DFT results

In2Ga3P2As3 (Imm2, No. 44) (-1% biaxial strain in the (001) plane) was studied in SCAN, where its calculated smallest direct gap equals 0.563 eV.
PtHgS2 (P3m1) was studied in RPA@r2SCAN (remark: doubtful: it includes the strain energy of another functional's geometry), where its formation energy equals -0.33 eV per atom.
Within HSE06, AgPbBr3 (Pm, No. 6) (+2.4% biaxial strain in the (001) plane) is found to have a calculated band gap of 3.38 eV.
BaCF (C2/m, No. 12) (-1.2% biaxial strain in the (001) plane) was studied in PBEsol, where its static dielectric constant equals 8.8.
Within SevenNet-0 (machine-learned potential), chalcopyrite magnesium silicon phosphide (+2% uniaxial strain along [110]) is found to have a volume of 21.3 Å³ per atom. Experimentally, unstrained MgSiP2 (I-42d) has a volume of 20.65 Å³/atom (diffraction).
Au3Sn4 (C2/m) was studied in PBEsol, where its elastic Debye temperature equals 143.6 K.
Within EAM (force field), NiCo3 (Pm-3m) is found to have a volume of 11.1 Å³ per atom.
WCoRu (Imm2) was studied in WC, where its density of states within about 0.2 eV of the Fermi level equals 1.302 states/eV per atom, its mean Fermi velocity equals 2.816 10⁵ m/s, its spin polarisation near the Fermi level equals -23.30 % and its largest spin moment on one atom equals 1.087 μB.
Au2InGaSe4 (I-42m) was studied in r²SCAN (remark: without LO-TO splitting), where its highest zone-center phonon frequency equals 236 cm⁻¹.
Within r²SCAN, HfZrMoZn (P4mm, No. 99) is found to have a resistivity from phonons at 300 K (in the basal plane) of 27.70 μΩ cm, a resistivity from phonons at 300 K (along c) of 41.56 μΩ cm, an electron-phonon coupling constant λ of 0.619 and an electrons' mean free path at 300 K of 3.635 nm.
Within MACE-MPA-0 (machine-learned potential), BaMg2Au (R3m, No. 160) is found to have a volume of 30.8 Å³ per atom.
Within r²SCAN, hexagonal cesium vanadium trichloride (P63/mmc, No. 194) (remark: not the ground state) is found to have a lowest optical phonon at the zone centre (negative if imaginary) of 35.05 cm⁻¹.
Within r²SCAN, Be4ZrTi (Immm) (+1% biaxial strain in the (001) plane, other dimensions held) is found to have a density of states within about 0.2 eV of the Fermi level of 0.522 states/eV per atom, an energy relative to the unstrained cell of 2.395 meV/atom and a mean in-plane stress, positive in tension of 2.939 GPa.
Within PBEsol, CdZn4SeTe4 (R3m, No. 160) is found to have an elastic Debye temperature of 212.6 K.
CdHg3Te4 (R3m, No. 160) was studied in r2SCAN+D4, where its volume equals 35.0 Å³ per atom.
Within PET-OMAD-S (machine-learned potential), CaAl2Te4 (Cccm, No. 66) (remark: without LO-TO splitting) is found to have a highest zone-center phonon frequency of 349 cm⁻¹.